DFT results

K1 Mn1 O2 (P2/c, #13) by DFT-PBEsol → volume per atom 12.9 A^3/atom
ordered PbGe0.2Sn0.8 (I-4m2, #119), pressurized to 4 GPa by DFT-PBEsol → volume per atom 33.6 A^3/atom
Ga4AlN2As3 (R3m) by DFT (LDA) → volume per atom 17.5 A^3/atom
KPbIrH6 (F-43m) by SevenNet-0 (machine-learned potential) → volume per atom 12.2 A^3/atom
Ba1 Cu1 Ga1 Pd1 (R3m, #160) by PET-MAD-S 1.6 (machine-learned potential) → volume per atom 23.3 A^3/atom
Ag1 S4 Sc1 Sn1 (Imma, #74) by PET-OMAD-S (machine-learned potential) → volume per atom 21.6 A^3/atom
GaSiIO6 (P312) by SevenNet-l3i5 (machine-learned potential) → volume per atom 10.3 A^3/atom
ordered Ge0.1Sn0.9 (R3m, #160), +1.5% biaxial strain parallel to (0001) by SevenNet-l3i5 (machine-learned potential) → volume per atom 35.4 A^3/atom
B2 RuZr (Pm-3m, #221) by PET-OMat-S (machine-learned potential) → volume per atom 17.5 A^3/atom [experimental value: volume 17.16 Å³/atom (diffraction)]
Ag1 Au1 In2 Ni1 (P3m1, #156) by MACE-MPA-0 (machine-learned potential) → volume per atom 19.8 A^3/atom
Cs1 S2 Sc1 (R3m, #160) by r2SCAN+rVV10 → volume per atom 25.6 A^3/atom
Hf3 O1 Zr1 (Pm-3m, #221) by DFT (r2SCAN) → volume per atom 18.2 A^3/atom